Simulation summary

compound & space group & case & functional & remark & result & measured \\
\hline
orthorhombic divanadium pentoxide & Pmmn, orthorhombic & - & DFT-PBE & - & volume 14.4 Å³/atom & volume = 12.65 Å³/atom (diffraction) \\
MgO3(O2) & Pmm2 & - & DFT (r2SCAN) & - & volume 13.1 Å³/atom & - \\
monoclinic Ti$_{2}$ZrKO$_{6}$ & P2$_{1}$, monoclinic & - & r2SCAN+U & the magnetic order is undecided & net moment 0.00 μB/atom & - \\
AuSiP & R3m & - & DFT (r2SCAN) & - & density 6.98 g/cm³; energy above competing phases -118 meV/atom; cohesive energy 4.06 eV/atom & - \\
hexagonal Ir$_{3}$LuB$_{2}$ & P6/mmm, hexagonal & - & DFT-PBE & - & density 15.98 g/cm³; energy above competing phases -38 meV/atom; cohesive energy 7.10 eV/atom; states at Fermi level 0.29 per eV per atom & - \\
cubic Pd$_{6}$NiCe & Fm$\bar{3}$m, cubic & - & DFT (r2SCAN) & - & energy of formation -0.41 eV/atom & - \\
cubic InAg$_{2}$Tm & Fm$\bar{3}$m, cubic & - & DFT (r2SCAN) & - & energy of formation -0.40 eV/atom & - \\
cubic MoPbCsF$_{6}$ & F$\bar{4}$3m, cubic & - & r2SCAN+U & - & energy of formation -2.78 eV/atom & - \\
CsNaV2O6 & C2/c & - & hybrid DFT (HSE06) & - & computed least direct gap 4.80 eV & - \\
tetragonal Cr$_{2}$CaSrO$_{4}$ & P4/mmm, tetragonal & - & r2SCAN+rVV10 & - & volume 12.6 Å³/atom & - \\
tetragonal MnZnF$_{4}$ & I4$_{1}$md, tetragonal & transition: Néel & r2SCAN+U fit to orders, Monte Carlo & - & Néel temperature by the fit to orders 18 K & Mn0.5Zn0.5F2 (alloy, P42/mnm): Néel temperature = 21 K (single crystal, neutron scattering) \\
tetragonal CrEu$_{2}$O$_{4}$ & I4/mmm, tetragonal & - & DFT (r2SCAN) & - & volume 12.7 Å³/atom & - \\